Computed values

Formula, Space group, Case, Functional, Remark, Atomic volume [Å^3/atom], observed
α-Zr, -, (0001) plane strained biaxially by -2.4%, PET-MAD-S 1.6 (machine-learned potential), -, 23, unstrained Zr (P63/mmc): volume 23.28 Å³/atom (diffraction)
cubic Nb-Co-Cu compound Nb6CoCu, "Pm-3, cubic", +0.8% strain applied along the [001] axis, PBEsol, -, 16, -
Cs2RbBiF6, Fm-3m, -0.8% biaxial strain in the (001) plane, r2SCAN, -, 23, unstrained Cs2RbBiF6 (Fm-3m): volume 22.96 Å³/atom (diffraction)
cubic ordered Al0.75Ga0.25As, "P-43m, cubic", (111) plane strained biaxially by -1.5%, PBE+D3(BJ), -, 22, -
rutile TiO2, -, (001) plane strained biaxially by -3%, GFN1-xTB (tight binding), -, 9, unstrained TiO2 (P42/mnm): volume 10.41 Å³/atom (diffraction)
Zr2NC, R-3m, -, LDA, -, 12, -
tetragonal BiSbO4, "I41/a, tetragonal", -, PET-OMat-S (machine-learned potential), -, 14, "BiSbO4 (C2/c): volume 12.86 Å³/atom (293 K, diffraction)"
altaite (PbTe), -, -, GFN1-xTB (tight binding), -, 30, volume 29.18 Å³/atom (diffraction)
orthorhombic ZnB2CSi, "Pmn21, orthorhombic", -, CHGNet 0.3.0 (machine-learned potential), -, 13, -
WMoN2, P3m1, +1.2% biaxial strain in the (0001) plane, PET-MAD-S 1.6 (machine-learned potential), -, 12, -
InB5As6, Amm2, -, GFN1-xTB (tight binding), doubtful: it relaxed to a cell whose proportions differ from the given one's by over 8%, 17, -
LaNbO4, Pmc21, -, PBE, -, 14, LaNbO4 (C2/c): volume 13.85 Å³/atom (diffraction)
orthorhombic ordered Ta0.5Nb0.5P, "Imm2, orthorhombic", (001) plane strained biaxially by -2%, PBE, -, 16, -
monoclinic PbSi5 (lead silicide), "C2/m, monoclinic", -, PBEsol, -, 23, -
hexagonal Ba2Hf2P3Br3, "P-6m2, hexagonal", -, PBEsol, -, 26, -
trigonal HfMo5N6 (hafnium molybdenum nitride), "P-31m, trigonal", -, MACE-MPA-0 (machine-learned potential), -, 10, -
trigonal HfMoN2 (hafnium molybdenum nitride), "P-3m1, trigonal", -, PBE, -, 11, -
tetragonal Cd2HfSnO6 (cadmium hafnium tin oxide), "P4/m, tetragonal", -, MACE-MPA-0 (machine-learned potential), -, 13, -
tetragonal La2ScAlO6 (lanthanum scandium aluminum oxide), "I4/m, tetragonal", (001) plane strained biaxially by +2%, PBE, -, 13, -
cubic ordered Si0.5Ge0.5, "Fm-3m, cubic", -, GFN1-xTB (tight binding), -, 18, -
orthorhombic W2C (tungsten carbide), "Pbcn, orthorhombic", -, PBEsol, -, 12, -
monoclinic Nb3AsP2, "Cm, monoclinic", "Cm ordered phase, 25% dissimilar pairs", PET-MAD-S 1.6 (machine-learned potential), -, 16, -
rhombohedral ordered YSc0.5In0.5N2, "R3m, rhombohedral", -, PBE, -, 14, -
orthorhombic Fe4O5 (iron oxide), "Cmcm, orthorhombic", -, PBEsol, -, 9, volume 9.94 Å³/atom (diffraction)